Simulation summary

| formula | space group | system | functional | result | expt. |
|---|---|---|---|---|---|
| RuNbO4 | Cmmm | - | r²SCAN+rVV10 | density of states within about 0.2 eV of the Fermi level 0.376 states/eV per atom; spin polarisation near the Fermi level -68.70 %; largest spin moment on one atom 1.020 μB | - |
| Cu2CN2 | I4/mmm | - | vdW-DF-cx | elastic constant C44 9.15 GPa | - |
| wurtzite InP | - | ε_[0001] = +2.4%, uniaxial | PBE0@PBE | theoretical smallest direct gap 1.818 eV | InP (P63mc): band gap = 1.42 eV (nanostructure, 300 K, photoluminescence) |
| AlTaO4 | I-4m2 | - | DFT (PBE) | volume 11.8 Å³ per atom | AlTaO4 (C2/m): volume = 11.73 Å³/atom (diffraction) |